Calculated properties

Calculations on Hf3Zr2S6Se4 in P3m1 with r2SCAN+D3(BJ) (remark: without LO-TO splitting) yield a highest optical phonon frequency at Γ of 345 1/cm.
With DD-r2SCANH, we obtain for FrBe2BO3F2 in R32 (biaxial ε∥ = +2%, (0001) plane) a calculated smallest valence-to-conduction band gap at the same k-point of 10.06 eV.
With GGA-PBEsol, we obtain for LiRhSe2 in R-3m (remark: without LO-TO splitting) a highest optical phonon frequency at Γ of 233 1/cm.
With GGA-PBEsol, we obtain for Mo2RhAg in Pmmm (keeping the Mo2RhNi lattice) (remark: without LO-TO splitting) a highest optical phonon frequency at Γ of 278 1/cm.
Calculations on In4BiSb2Se in I-42m (under biaxial strain of +2% in the (100) plane, other dimensions fixed) with HSE yield a calculated band gap Eg of 0.00 eV.
With HSE, we obtain for Cd3Zn3SeTe5 in P3m1 (+3% [0001] uniaxial strain) a V/N of 31.6 Å³/atom.
Calculations on ZrAu2Ga in Fm-3m with HSE yield a frequency of the lowest Γ-point optical mode (negative values denote imaginary frequencies) of 85.61 1/cm.
With optPBE-vdW, we obtain for Li3PSe4 in I-42m a calculated smallest valence-to-conduction band gap at the same k-point of 1.796 eV.
Calculations on ZnCd3STe3 in R3m with PBEsol+U yield a calculated smallest valence-to-conduction band gap at the same k-point of 0.312 eV.
Calculations on Na4H4TeSSe2 in Cm with r²SCAN yield a V/N of 20.2 Å³/atom.
With r²SCAN, we obtain for VB2 in R-3m (remark: without LO-TO splitting) a highest optical phonon frequency at Γ of 989 1/cm.
With SevenNet-l3i5 (machine-learned potential), we obtain for CsRb2InBr3Cl in Pm (biaxial ε∥ = +1.6%, (001) plane) a strain energy Es of 0.667 meV/atom and a mean in-plane stress σ∥ (positive = tensile) of 0.154 GPa.
With r2SCAN+D3(BJ), we obtain for chlorine monofluoride (ClF) in P2_1/c (under 4.5 GPa pressure) a V/N of 15.1 Å³/atom.
Calculations on Cd2HgZnS4 in P-4m2 with PET-MAD-S 1.6 (machine-learned potential) (remark: without LO-TO splitting) yield a highest optical phonon frequency at Γ of 301 1/cm.
Calculations on barium hexafluorogermanate (BaGeF6) in R-3m (keeping the BaSiF6 lattice) with PBEsol+D3(BJ) yield a calculated band gap Eg of 6.14 eV.
With PET-MAD-S 1.6 (machine-learned potential), we obtain for Hg3ZnSe4 in I-42m (remark: without LO-TO splitting) a highest optical phonon frequency at Γ of 198 1/cm.
Calculations on Pd2In3 in P-3m1 (biaxial ε∥ = -0.8%, (0001) plane) with optB86b-vdW yield a V/N of 19.9 Å³/atom.
With MACE-MPA-0 (machine-learned potential), we obtain for Co2PdPt5 in I4/mmm (+2.4% [001] uniaxial strain) a V/N of 14.8 Å³/atom.
Calculations on Ga4In2PSb5 in P3m1 (biaxial ε∥ = -2.4%, (11-20) plane) with MACE-MPA-0 (machine-learned potential) (remark: without LO-TO splitting) yield a highest optical phonon frequency at Γ of 340 1/cm.
With DFT-LDA, we obtain for Sn4SiGe3 in Pmm2 a V/N of 27.8 Å³/atom.
Calculations on silicon ditelluride (SiTe2) in Ibam (biaxial ε∥ = +1.5%, (001) plane) with vdW-DF-cx yield a frequency of the lowest Γ-point optical mode (negative values denote imaginary frequencies) of 51.19 1/cm.
Calculations on GaBP2 in P3m1 (biaxial ε∥ = +0.8%, (10-10) plane) with HSE yield a calculated band gap Eg of 0.97 eV.
With rVV10, we obtain for LaFClI in R3m (+0.75% biaxial strain in the (0001) plane) a strain energy Es of 1.156 meV/atom and a mean in-plane stress σ∥ (positive = tensile) of 0.880 GPa.
With HSE, we obtain for BaSrSn2S6 in Amm2 a calculated band gap Eg of 0.94 eV.
Calculations on lanthanum tantalate (LaTaO4) in I4_1/a (biaxial ε∥ = +2.4%, (001) plane) with PET-OMat-S (machine-learned potential) yield a strain energy Es of 11.21 meV/atom and a mean in-plane stress σ∥ (positive = tensile) of 4.954 GPa.
With r2SCAN+D3(BJ), we obtain for Sc4LiMg in P-1 a formation enthalpy of 0.04 eV/atom.
With GGA-PBEsol, we obtain for WCo2Ni in P4/mmm (keeping the TiCo2Ni lattice) (remark: without LO-TO splitting) a highest optical phonon frequency at Γ of 268 1/cm.
With GGA-PBEsol, we obtain for L12 NbRu3 in Pm-3m (biaxial ε∥ = -0.8%, (111) plane) a V/N of 14.1 Å³/atom.
Calculations on NaCl-type strontium selenide with GGA-PBEsol yield a V/N of 29.8 Å³/atom. Measurements on SrSe (Fm-3m) find a volume of 30.23 Å³/atom (diffraction).
Calculations on YAgS2 in P-3m1 with HSE yield a calculated band gap Eg of 2.44 eV.
With HSE, we obtain for HgSc4As4S in R3m a calculated smallest valence-to-conduction band gap at the same k-point of 2.308 eV and a hole effective mass mh* harmonically averaged over directions of 2.432 mₑ.
With DFT-LDA, we obtain for NaScTe2 in P-3m1 a hole effective mass mh* harmonically averaged over directions of 0.238 mₑ, a GH of 23.99 GPa, a Hill Young's modulus EH of 59.89 GPa, a C11 of 76.81 GPa and a C12 of 27.50 GPa.